Measurements on InSc3N (Pm-3m) find a volume of 17.60 Å³/atom (diffraction). inverse perovskite InSc3N was studied in PET-OMat-S (machine-learned potential), where its mean atomic volume equals 17.9 Å3/atom.

When Cs2NaYCl6 (Fm-3m) is measured, the volume is 30.97 Å³/atom (diffraction). cesium sodium yttrium chloride (Cs2NaYCl6) (I4/mmm) was studied in DFT (r2SCAN), where its mean atomic volume equals 30.8 Å3/atom.

Within MACE-MPA-0 (machine-learned potential), WMoO4 (P2/c) (remark: doubtful: it relaxed to a cell whose proportions differ from the given one's by over 8%) is found to have a mean atomic volume of 12.4 Å3/atom.

WTi (P21/m) (+0.5% (001) biaxial strain) was studied in DFT-PBEsol, where its mean atomic volume equals 15.8 Å3/atom.